First-principles data

Compound, Symmetry, System, measured, Method, Remark, Result
hcp Ag, P63/mmc, -, "a = 2.93, c = 4.79 Å (diffraction); Ag (Fm-3m): density = 10.5 g/cm³ (pure)", PBEsol, -, density 10.72 g/cm³; mean distance to the nearest neighbour 2.866 Å; lattice constant a 2.866 Å; lattice constant c 4.697 Å; mean distance from the Ag site to its 12 nearest neighbours 2.870 Å
intermetallic PtNiCu₂, No. 12, -, -, EAM (force field), -, lowest optical phonon at the zone centre (negative if imaginary) 97.17 cm⁻¹
ordered In₀.₂₅Ga₀.₇₅As, No. 38, -, -, SevenNet-0 (machine-learned potential), without LO-TO splitting, highest zone-center phonon frequency 218 cm⁻¹
AlBN₂, No. 8, +3% uniaxial strain parallel to [010], -, PBEsol, -, lattice constant a 11.22 Å; lattice constant b 2.747 Å; lattice constant c 4.880 Å; density 3.108 g/cm³; mean distance to the nearest neighbour 1.596 Å; shortest distance from Al to its first shell of neighbours 1.859 Å
calcium strontium titanium oxide (CaSrTi₂O₆), No. 123, -, -, PBEsol, -, lowest optical phonon at the zone centre (negative if imaginary) -132.2 cm⁻¹
aluminum selenide (AlSe), -, "sheet, -0.75% uniaxial strain along the shortest lattice vector", -, r2SCAN, -, "hole mass (harmonic mean over directions) 0.730 m_e; energy relative to the unstrained cell 0.416 meV/atom; uniaxial stress, positive in tension -0.364 N/m"
Bi₂SSeTe, No. 160, "(0001) biaxial strain, ε = -1%", -, PBE+D3(BJ), -, volume 28.5 Å³ per atom
TaW₂SnSe₃S₅, No. 156, -, -, PBE+D3(BJ), "doubtful: the k-mesh, or the interpolation on it, may be too coarse", lattice constant c 24.95 Å; density 7.445 g/cm³; mean distance to the nearest neighbour 2.505 Å
C11b Hf₂Cu, -, "(001) biaxial strain, ε = +1.6%", -, PBEsol, -, "density of states within about 0.2 eV of the Fermi level 0.564 states/eV per atom; mean Fermi velocity 3.877 10⁵ m/s; energy relative to the unstrained cell 4.740 meV/atom; mean in-plane stress, positive in tension 2.558 GPa"
gallium telluride (GaTe), -, sheet, -, r2SCAN+D3(BJ), -, lowest optical phonon at the zone centre (negative if imaginary) 46.51 cm⁻¹
GeSiN2O, P21, +0.75% biaxial strain in the (100) plane, -, GW (G₀W₀@PBE), -, theoretical band gap 5.61 eV
ordered Zr₀.₅Ti₀.₅Si, No. 59, -, -, PET-OMAD-S (machine-learned potential), without LO-TO splitting, highest zone-center phonon frequency 398 cm⁻¹